According to DFT-r2SCAN, cubic zinc telluride (+1.6% strain along the [111] axis, no transverse cell relaxation) (remark: without LO-TO splitting) has a top optical phonon of 172 cm⁻¹. Measurements on unstrained ZnTe (zinc blende, F-43m) find a highest zone-centre phonon of 177 cm⁻¹ (single crystal, 300 K, off-resonance Raman).
At the BEEF-vdW level, A15 V3Ir in Pm-3n (-3% uniaxial strain along [001]) shows a density of states within about 0.2 eV of the Fermi level of 0.696 states/eV per atom, an energy relative to the unstrained cell of 16.46 meV/atom and a uniaxial stress, positive in tension of -12.65 GPa.
According to DFT-HSE06, FrAg3S2 in P-3m1 has a theoretical smallest direct gap of 3.243 eV.
According to PET-OMat-S (machine-learned potential), Fe5Al4Si in P4/mmm (biaxial ε∥ = -1.5%, (110) plane) has a volume of 11.3 Å³ per atom.
According to optPBE-vdW, HfPdCu in I4mm has an energy of formation of -0.54 eV per atom.
At the HISS level, MgSc2CSn in P4/mmm shows a theoretical band gap of 0.00 eV.
According to MACE-MPA-0 (machine-learned potential), Ti2VSi2 in P4/mbm (-1% [110] uniaxial strain) (remark: without LO-TO splitting) has a top optical phonon of 428 cm⁻¹.
At the DFT-PBEsol level, BaPt3Ge2 in P6/mmm shows an energy of formation of -0.65 eV per atom.
According to DFT-PBEsol, Pd2Ni2GeSi in P4mm has a density of states within about 0.2 eV of the Fermi level of 0.153 states/eV per atom, a shear modulus (Hill average) of 68.26 GPa, a Young's modulus (Hill average) of 183.5 GPa, an elastic constant C11 of 245.9 GPa, an elastic constant C12 of 176.9 GPa and an elastic constant C13 of 147.4 GPa.
At the r²SCAN-L level, wurtzite GaN in P63mc (+6.75% shear strain between [1-100] and [11-20]) shows a theoretical smallest direct gap of 1.724 eV. Measurements on unstrained GaN (P63mc) find a band gap of 3.4 eV (bulk).
According to DFT-PBEsol, CuGaZn in P4/nmm has a resistivity times mean free path, ρλ (along c) of 9.146 10⁻¹⁶ Ω m².
According to DFT-PBEsol, V2Cu5Pd in C222 (remark: not the ground state) has a volume of 12.3 Å³ per atom.